Crystal, Space group, Theory, Remark, Result, experiment
tetragonal spinel NbZnLiO4, -, DFT (r2SCAN), "of the electrons alone, at long wavelengths", refractive index anisotropy (Δn) 0.0442, -
tetragonal CuLaOSe, P4/nmm, BLYP, -, heat of formation -2.06 eV per atom, -
tetragonal intermetallic Rh2TiSn, I4/mmm, rVV10, -, length of lattice vector a 4.172 angstrom; c lattice constant 7.439 angstrom, -
pyrochlore Ti2Y2O7, -, revPBE, the highest of several, longitudinal optical phonon frequency at the Γ point 683 cm-1, -
ferberite (WFeO4), P2/c, PBE+U, -, heat of formation -2.04 eV per atom, formation enthalpy -1155 kJ/mol (298 K)
ZrTe3O8, Ia-3, HSE06+D3, -, heat of formation -1.66 eV per atom, -
TiFe, Pm-3m, r2SCAN+rVV10, -, longitudinal sound speed c_l 7.36 km/s; shear wave velocity 4.18 km/s; Debye temperature (Θ_D) 590 K, "Debye temperature 529 K (CsCl type, Mossbauer lattice temperature from 78-295 K slope, bare Fe atom mass assumed, 57Fe Mossbauer recoil-free fraction)"
rock salt EuS, -, "MACE-MPA-0 (a learned potential that was trained on PBE), at its own relaxed structure and not DFT's", -, heat of formation -2.16 eV per atom, formation enthalpy -106.7 kcal/mol (298 K)
rhombohedral Sn2Na3ClF6, R-3c, vdW-DF3-opt2, -, length of lattice vector a 5.720 angstrom; c lattice constant 43.128 angstrom, "a = 5.741, c = 43.503 Å (296 K, X-ray diffraction)"
L12 Ni3Fe, Pm-3m, r2SCAN+D3, -, site-resolved spin magnetic moment of Fe 3.17 μ_B; site-resolved spin magnetic moment of Ni 0.80 μ_B, "ordered moment 2.75 μB (for Fe, neutron diffraction), ordered moment 0.62 μB (Cu3Au type, for Ni, ordered, neutron diffraction)"
hexagonal Tl, P63/mmc, HSEsol, -, elastic tensor component C33 64.2 GPa; elastic tensor component C44 10.2 GPa; elastic tensor component C66 4.3 GPa, "C33 52.8 GPa (single crystal, 300 K), C44 7.2 GPa (hexagonal, single crystal, 298 K), C66 2.7 GPa (hexagonal, single crystal, 298 K)"
hcp Zn, P63/mmc, DFT (PBEsol), -, isotropic shear modulus 45.5 GPa; aggregate Young's modulus 116 GPa; Poisson's ratio (polycrystalline average) 0.274; elastic tensor component C11 195 GPa; elastic tensor component C12 54.1 GPa; elastic tensor component C13 66.7 GPa, "shear modulus 37.9 GPa, Young's modulus 100 GPa (298 K), Poisson's ratio 0.25 (hcp), C11 161 GPa (hcp, single crystal, 298 K), C12 36.4 GPa (single crystal, 300 K), C13 50.8 GPa (hexagonal, single crystal)"